As measured, unstrained YPO4 (I41/amd) has a highest zone-centre phonon of 1058 cm⁻¹ (Raman). We ran PBEsol on xenotime yttrium phosphate [I4_1/amd, no. 141] (cell parameters taken from LuPO4) (remark: without LO-TO splitting) and found that its top optical phonon is 1061 cm⁻¹. In experiments on unstrained ThO2 (Fm-3m), the highest zone-centre phonon is 465.7 cm⁻¹ (Raman). When ThO2 [Fm-3m] (+2% biaxial strain in the (001) plane, other dimensions held) is calculated with r2SCAN (remark: without LO-TO splitting), the top optical phonon is 443 cm⁻¹. When unstrained ZnGa2Se4 (I-4) is measured, the highest zone-centre phonon is 259 cm⁻¹ (room-temperature Raman). When defect chalcopyrite ZnGa2Se4 [I-4] (-2% biaxial strain in the (001) plane) is calculated with PBEsol (remark: without LO-TO splitting), the top optical phonon is 262 cm⁻¹. We ran SevenNet-0+D3(BJ) (machine-learned potential) on Pb2HfTiO6 [P4/mmm, no. 123] (remark: without LO-TO splitting) and found that its top optical phonon is 738 cm⁻¹. In the lab, unstrained WS2 (P63/mmc) shows a highest zone-centre phonon of 438.3 cm⁻¹ (powder, 300 K, infrared reflectance). When tungsten disulfide [P6_3/mmc, no. 194] (uniaxial [1-100] strain of +4.5%) is calculated with r²SCAN+rVV10 (remark: without LO-TO splitting), the top optical phonon is 433 cm⁻¹. When tantalum nitride [P6_3/mmc, no. 194] (under biaxial strain of -4.5% in the (0001) plane) is calculated with PET-OMat-S (machine-learned potential) (remark: without LO-TO splitting), the top optical phonon is 610 cm⁻¹. We ran PBEsol on In4Sb3N [P-43m] (remark: without LO-TO splitting) and found that its top optical phonon is 396 cm⁻¹. We ran LDA on YScTa2O8 [C2] (remark: without LO-TO splitting) and found that its top optical phonon is 817 cm⁻¹. Measurements on ScN (Fm-3m) find a highest zone-centre phonon of 340.7 cm⁻¹ (film, spectroscopic ellipsometry). When rock-salt scandium nitride [Fm-3m, no. 225] (+2.4% axial strain along [110] at fixed cross-section) is calculated with PBEsol (remark: without LO-TO splitting), the top optical phonon is 309 cm⁻¹. When Cs2ClI [R-3m, no. 166] is calculated with MACE-MPA-0 (machine-learned potential) (remark: without LO-TO splitting), the top optical phonon is 88 cm⁻¹. We ran LDA on ZnSnO2 [P4/nmm, no. 129] (remark: without LO-TO splitting) and found that its top optical phonon is 584 cm⁻¹. We ran PBE on MgZn3O4 [I-42m, no. 121] (under biaxial strain of +3% in the (100) plane) (remark: without LO-TO splitting) and found that its top optical phonon is 510 cm⁻¹.